Simulation summary

crystal & symmetry & system & functional & remark & result & experiment \\
\hline
Cd$_3$Y$_2$Al$_3$ & P$\bar{6}$m2 & - & PET-OMat-S (machine-learned potential) & - & volume 25.2 Å³/atom & - \\
GaAl$_6$As$_5$Sb$_2$ & R3m & +0.8% (0001) biaxial strain & PET-OMat-S (machine-learned potential) & - & volume 25.7 Å³/atom & - \\
ordered Ga$_{0.375}$Al$_{0.625}$N & P3m1 & P3m1 atomic arrangement with 25% mixed pairs & PET-MAD-S 1.6 (machine-learned potential) & - & E − E(P3m1 order, 38% unlike pairs) 0.319 meV/atom & - \\
hexagonal CdS & - & - & HSE06 & - & theoretical lowest direct bandgap 2.307 eV & band gap = 2.42 eV (bulk) \\
CaMnBi$_2$ & P4/nmm & under +1.5% shear between [110] and [001] & PBE & not the ground state & theoretical band-gap energy 0.00 eV & unstrained CaMnBi2 (P4/nmm): band gap = 0 eV (a metal, no gap) \\
NaBiTi$_2$O$_6$ & P4mm & - & HSE06 & - & theoretical lowest direct bandgap 4.128 eV & Bi0.5Na0.5TiO3 (rhombohedral perovskite, R3c): band gap = 3.3 eV \\
HfZrTiN$_3$ & Imm2 & +1.5% (001) biaxial strain & PBEsol & - & volume 11.1 Å³/atom & - \\
Mo4S7Se & Cm & +1% uniaxial strain along [010] & GFN1-xTB (tight binding) & doubtful: it relaxed to a cell whose proportions differ from the given one's by over 8% & volume 18.3 Å³/atom & - \\
Sc$_3$C$_2$Cl & P$\bar{3}$m1 & - & PBEsol & - & volume 14.6 Å³/atom & - \\
ordered HgS$_{0.5}$Te$_{0.5}$ & P3m1 & +1% (0001) biaxial strain & Stillinger-Weber (force field) & - & volume 29.3 Å³/atom & - \\
In8Te2Se5S & - & sheet, +3% uniaxial strain in its plane, at right angles to a shortest lattice vector & GLLB-SC & - & theoretical band-gap energy 2.33 eV & - \\
PtPdSi$_2$ & P2$_1$/m & - & RPBE & - & theoretical band-gap energy 0.00 eV & - \\